Computed values

revTPSS run on Mg₂NiAu (Fm3̄m), lattice parameters set to Mg₂NiCu values finished: net spin moment = 0.00 Bohr magnetons per atom
DFT (PBEsol) run on Mn2InGe (I4mm) finished: net spin moment = 0.12 Bohr magnetons per atom
optB88-vdW+SOC run on Rh₃NiGa₂ (P3̄m1) finished: net spin moment = 0.19 Bohr magnetons per atom
DFT-LDA run on CoPdCu2N (P4/mmm) finished: net spin moment = 0.21 Bohr magnetons per atom
PBEsol+SOC run on Cr2InGaO6 (Pm), on the lattice of Mo2InGaO6 finished: net spin moment = 0.58 Bohr magnetons per atom
hybrid DFT (HSE06) run on Ca₂Co₃Zn (R3̄m) finished: net spin moment = 0.84 Bohr magnetons per atom
DFT (r2SCAN) run on hexagonal InFeO₃, 9 GPa (remark: not the ground state) finished: net spin moment = 1.00 Bohr magnetons per atom
HSEsol run on CrNiP (P6̄2m) finished: net spin moment = 1.02 Bohr magnetons per atom [lab value: CrNiP (Pnma): net moment = 0.272 μB/atom (with 9.7% by weight of a second CrNiP phase, at 4.2 K, from an Arrott plot of magnetisation, on a polycrystal)]
OFR2 run on VFe₄Pd (F4̄3m) (remark: doubtful) finished: net spin moment = 1.03 Bohr magnetons per atom
DFT (r2SCAN) run on MnGaGe (P4/nmm), -1.2% biaxial strain in the (100) plane finished: net spin moment = 0.99 Bohr magnetons per atom [lab value: unstrained MnGaGe (P4/nmm): net moment = 0.553 μB/atom (at 4.2 K, from the saturation magnetisation)]
optB88-vdW+SOC run on Y₃Fe₂Zn (P4/mmm) finished: net spin moment = 0.34 Bohr magnetons per atom
optB88-vdW run on Nb3FeRh2 (P4/mmm) finished: net spin moment = 0.09 Bohr magnetons per atom
MS1 run on CrPt₂Ni (P4/mmm) finished: net spin moment = 0.97 Bohr magnetons per atom
r2SCAN+SOC run on AlB2-type MnB2 (P6/mmm) finished: net spin moment = 0.00 Bohr magnetons per atom [lab value: saturation moment per atom = 0.0833 μB (AlB2 type, bulk magnetic measurements)]
DFT (PBEsol) run on Co₄Ni (Immm) finished: net spin moment = 1.42 Bohr magnetons per atom
PBEsol+SOC run on PdFeOTe (P4/nmm), [110] axis strained uniaxially by -1% finished: net spin moment = 0.76 Bohr magnetons per atom